Simulation summary

crystal & space group & system & theory & remark & result & experiment \\
\hline
Pb$_{2}$TiCrO$_{6}$ & P4/mmm & - & TPSS & - & magnetic moment 0.20 μB/atom & - \\
sodium sulfide & P6$_{3}$/mmc & - & PBEsol+D3(BJ) & - & formation energy -1.13 eV/atom & Na2S (Fm-3m): formation enthalpy = -365 kJ/mol (298 K, thermochemical tables) \\
GeSb2Se2Te2 & R-3m & - & revTPSS & - & density of states within about 0.2 eV of the Fermi level 0.442 states/eV per atom & - \\
Au & Fm-3m & - & CHGNet 0.3.0 (machine-learned potential) & - & shear modulus (Hill average) 7.72 GPa; Young's modulus (Hill average) 22.62 GPa; elastic constant C11 115.3 GPa; elastic constant C12 103.4 GPa; elastic constant C44 9.18 GPa; Poisson's ratio (Hill average) 0.465 & shear modulus = 27.5 GPa, Young's modulus = 77 GPa (298 K, commercial purity), C11 = 186 GPa (fcc), C12 = 162.98 GPa (single crystal, 296.5 K), C44 = 42 GPa (cubic, single crystal, 296.5 K), Poisson's ratio = 0.42 (fcc) \\
Ag3Cu5O4 & Cm & - & PBEsol & - & volume 14.1 Å³/atom & - \\
Zr$_{7}$NiSi$_{8}$ & Pm & - & LDA & - & density of states within about 0.4 eV of the Fermi level 0.465 states/eV per atom & - \\
LiNbS3 & R3c & - & PBE0@PBE & - & calculated band gap 2.43 eV & - \\
CdGeI$_{4}$ & Pm & -1.5% uniaxial strain along [010] & HSE06@PBE & - & calculated band gap 2.41 eV & - \\
ordered Si$_{0.5}$Sn$_{0.5}$ & R$\bar{3}$m & - & GFN1-xTB (tight binding) & - & lowest optical phonon at the zone centre (negative if imaginary) 35.94 cm⁻¹ & - \\
FeCoGeSi & P2$_{1}$ & - & PBE & - & magnetic moment 0.26 μB/atom & - \\
ordered GaTe$_{0.5}$Se$_{0.5}$ & P$\bar{6}$m2 & - & PET-MAD-S 1.6+D3(BJ) (machine-learned potential) & - & elastic constant C44 8.27 GPa; Poisson's ratio (Hill average) 0.245 & - \\
ordered Sn$_{0.125}$Ge$_{0.25}$Si$_{0.625}$ & P3m1 & +1.6% biaxial strain in the (0001) plane & rev-vdW-DF2 & - & density of states within about 0.2 eV of the Fermi level 0.111 states/eV per atom & - \\
ZrSSe & P3m1 & on the lattice of SnSSe & MACE-MPA-0+D3(BJ) (machine-learned potential) & - & elastic constant C44 7.52 GPa & - \\
Ba$_{2}$NiAs$_{2}$O$_{8}$ & C2/m & - & r2SCAN & - & largest spin moment on one atom 1.700 μB & - \\
Mn$_{2}$Co$_{4}$GeSb & R$\bar{3}$m & -1% biaxial strain in the (0001) plane & PBEsol & - & density of states within about 0.2 eV of the Fermi level 0.481 states/eV per atom; spin polarisation near the Fermi level 1.97 %; largest spin moment on one atom 3.068 μB & - \\
CoFe & R$\bar{3}$m & - & r2SCAN & - & density of states within about 0.2 eV of the Fermi level 0.759 states/eV per atom; mean Fermi velocity 3.608 10⁵ m/s; spin polarisation near the Fermi level -67.17 %; largest spin moment on one atom 2.744 μB & Fe0.5Co0.5 (B2, Pm-3m): ordered moment = 3 μB (for Fe, ordered alloy, approximate value, polarised neutron diffraction) \\
ordered Sn$_{0.75}$Si$_{0.25}$O$_{2}$ & P2 & +1% uniaxial strain along [100] & PBEsol & - & electron effective mass 0.21 m_e & - \\
LuAl$_{2}$GaO$_{6}$ & R3 & - & PBEsol & - & elastic constant C44 90.63 GPa; Poisson's ratio (Hill average) 0.297; longitudinal speed of sound in a polycrystal 6.976 km/s; transverse speed of sound in a polycrystal 3.746 km/s; elastic Debye temperature 579.5 K & - \\
Pb$_{2}$ZnSeTe$_{2}$ & P$\bar{3}$m1 & - & PET-OMat-S (machine-learned potential) & - & elastic constant C11 49.57 GPa; elastic constant C12 46.94 GPa; elastic constant C13 33.96 GPa; elastic constant C33 67.34 GPa; elastic constant C44 8.76 GPa & - \\
ordered Cd$_{0.5}$Zn$_{0.5}$S$_{0.75}$Se$_{0.25}$ & R3m & - & Stillinger-Weber (force field) & without LO-TO splitting & highest zone-center phonon 447 cm-1 & - \\
TiVO4 & I41md & - & r2SCAN & - & density of states within about 0.4 eV of the Fermi level 0.251 states/eV per atom; spin polarisation near the Fermi level 99.70 %; largest spin moment on one atom 0.821 μB & - \\
wurtzite BP & P63mc & - & LDA & without LO-TO splitting & highest zone-center phonon 818 cm-1 & BP (zinc blende, F-43m): highest zone-centre phonon = 794 cm⁻¹ (300 K, Raman scattering) \\
K2ReCl3Br3 & R3m & - & PW91 & - & largest spin moment on one atom 2.509 μB & - \\
ordered W$_{0.75}$Mo$_{0.25}$S$_{2}$ & Imm2 & +2% uniaxial strain along [100] & revTPSS & - & calculated smallest direct gap 1.577 eV & W0.75Mo0.25S2 (alloy, P63/mmc): band gap = 2.27 eV (1 layer, 300 K, scanning tunnelling spectroscopy) \\
Sr$_{2}$TiSnO$_{6}$ & P4/mmm & at 6 GPa & PBEsol & - & lowest optical phonon at the zone centre (negative if imaginary) -141.7 cm⁻¹ & - \\
Si$_{3}$C$_{2}$ & R3m & -1.5% biaxial strain in the (0001) plane & rev-vdW-DF2 & - & volume 11.7 Å³/atom & - \\
KScSiO$_{4}$ & P6$_{3}$ & - & SevenNet-l3i5 (machine-learned potential) & - & volume 17.5 Å³/atom & - \\
Mn3Fe4Co & C2/m & - & LDA & - & density of states within about 0.2 eV of the Fermi level 1.278 states/eV per atom; spin polarisation near the Fermi level 36.50 %; largest spin moment on one atom 2.170 μB & - \\
Zn6P3As & R-3m & - & r2SCAN & - & calculated band gap 0.00 eV & - \\
CuAu-ordered Ga2PAs & P-4m2 & - & revTPSS & - & volume 21.5 Å³/atom & - \\
ordered Mg$_{0.5}$Zn$_{0.5}$O & P$\bar{4}$m2 & -1.6% biaxial strain in the (110) plane & WC & - & electron effective mass 0.25 m_e & - \\
IrPtGeSi & Pm & +1.2% biaxial strain in the (001) plane & PBE & - & lattice constant a 5.593 Å; lattice constant b 3.678 Å; lattice constant c 6.149 Å; density 12.81 g/cm³; mean distance to the nearest neighbour 2.449 Å; shortest distance from Si to its first shell of neighbours 2.405 Å & - \\